compound & space group & system & method & remark & result & experiment \\
\hline
Mo$_3$Ru$_4$Al & No. 65 & - & LAK & - & computed electronic band gap 0.00 eV & - \\
TaSi & Cmcm & - & HSE06 & - & near-Fermi-level density of states (DOS, window half-width ≈ 0.2 eV) 0.404 states/eV per atom; ⟨v$_F$⟩ 7.034 10⁵ m/s & - \\
Zr$_2$SnPtS$_8$ & No. 156 & - & r2SCAN & doubtful: it includes the strain energy of another functional's geometry & ΔE$_f$ -1.14 eV atom⁻¹ & - \\
VCr3 & Fm-3m & - & WC & doubtful: it includes the strain energy of another functional's geometry & ΔE$_{mix}$ vs. Im-3m V and Im-3m Cr -67.88 meV per atom & - \\
MgZnO$_2$ & No. 12 & -2% uniaxial strain along [010] & HSE06 & - & computed direct gap E$_g$,dir 4.338 eV & MgZnO2 (alloy, P63mc): band gap = 4.5 eV (film) \\
BaRuAs & No. 129 & +2% biaxial strain in the (001) plane & HSE06 & - & lowest ω$_{opt}$(Γ) (< 0 if imaginary) 62.04 cm⁻¹ & - \\
Cd$_2$Sn$_2$AsP$_2$Sb & No. 5 & - & r2SCAN & - & ΔE$_f$ -0.14 eV atom⁻¹ & - \\
Sn$_3$MgSe$_2$Te$_2$ & No. 160 & - & r2SCAN & - & volume 28.7 Å³/atom & - \\
Sn$_3$Ge$_2$Si$_3$ & No. 8 & - & PBEsol & - & volume 25.8 Å³/atom & - \\
TaRhCo & No. 194 & - & r2SCAN & - & volume 13.7 Å³/atom & - \\
Mo$_3$WO$_{12}$ & No. 8 & +2.4% biaxial strain in the (001) plane & r2SCAN & - & volume 14.2 Å³/atom & - \\
CaScCu2Pb2 & P-3m1 & +1% biaxial strain in the (0001) plane & r2SCAN & - & a-axis length 4.548 angstrom; lattice parameter c 7.464 angstrom; density ρ 7.780 g/cm3; average nearest-neighbor distance 2.819 angstrom; shortest Ca–neighbor distance in the first coordination shell 3.299 angstrom; largest Ca–ligand distance in the first coordination shell 3.732 angstrom & - \\
SnGe$_9$ & No. 160 & - & GFN1-xTB (tight binding) & - & near-Fermi-level density of states (DOS, window half-width ≈ 0.2 eV) 0.053 states/eV per atom & - \\
RbCsBr$_2$ & No. 166 & - & LDA & - & static ε$_r$ 5.1 & - \\
Hg4S2SeTe & Amm2 & - & Stillinger-Weber (force field) & - & lowest ω$_{opt}$(Γ) (< 0 if imaginary) 44.07 cm⁻¹ & - \\
La$_2$TaNb$_3$Co$_4$ & No. 21 & - & HSEsol+SOC & - & near-Fermi-level density of states (DOS, window half-width ≈ 0.2 eV) 0.481 states/eV per atom & - \\
CdAl2Se4 & Cccm & - & BLYP & - & ΔE$_f$ -0.76 eV atom⁻¹ & - \\
MgCd$_3$Se$_4$ & No. 215 & - & LDA & - & volume 26.7 Å³/atom & - \\
TaTiSi$_4$ & No. 8 & - & PET-MAD-S 1.6 (machine-learned potential) & - & volume 15.9 Å³/atom & - \\
SrAu & R-3m & - & vdW-DF-C09 & - & Θ$_D$ (elastic) 112.0 K & - \\
Au$_2$CuAl & No. 65 & - & r2SCAN-L & - & near-Fermi-level density of states (DOS, window half-width ≈ 0.2 eV) 0.267 states/eV per atom; ⟨v$_F$⟩ 11.24 10⁵ m/s & - \\
LaCuS$_2$ & No. 156 & at 1 GPa & r2SCAN & - & lowest ω$_{opt}$(Γ) (< 0 if imaginary) 58.85 cm⁻¹; one-third of the trace of the high-frequency dielectric tensor 7.639; orientationally averaged refractive index in the long-wavelength limit 2.764; birefringence (n$_e$ − n$_o$) -0.009 & - \\
Mn$_4$Fe$_2$GeSi & No. 115 & at 4 GPa & r2SCAN & doubtful & magnetic moment per atom 0.50 Bohr magnetons per atom & - \\
CdAu$_2$Ag$_6$Zn$_3$ & No. 12 & - & HSE12s & - & volume 17.3 Å³/atom & - \\
HfNbWC2 & R3m & - & HSEsol & - & computed electronic band gap 0.00 eV & - \\
In3Ga3S3TeSe2 & P31m & - & B3LYP & doubtful: it includes the strain energy of another functional's geometry & E$_{mix}$ (ref. InGaSSe and InGaSTe, both P3m1) -3.514 meV per atom & - \\
TiAs & No. 187 & -3% biaxial strain in the (0001) plane, other dimensions held & LDA & without LO-TO splitting & maximum zone-center phonon frequency (no LO-TO splitting) 329 cm⁻¹ & - \\
TaNbWMo & F-43m & - & PET-OMat-S (machine-learned potential) & without LO-TO splitting & maximum zone-center phonon frequency (no LO-TO splitting) 235 cm⁻¹ & - \\
Mg$_2$IrAl$_3$ & No. 194 & - & r2SCAN & - & ΔE$_f$ -0.48 eV atom⁻¹ & - \\
Ir$_2$SbAsSe$_2$ & No. 4 & -2.25% uniaxial strain along [001] & r2SCAN & - & static ε$_r$ 19.8 & - \\
In$_2$MnZnF$_6$ & No. 225 & - & HSE06 & - & computed electronic band gap 3.76 eV & - \\
MgCdHf$_2$O$_6$ & No. 38 & - & r2SCAN & - & ΔE$_f$ -2.96 eV atom⁻¹ & - \\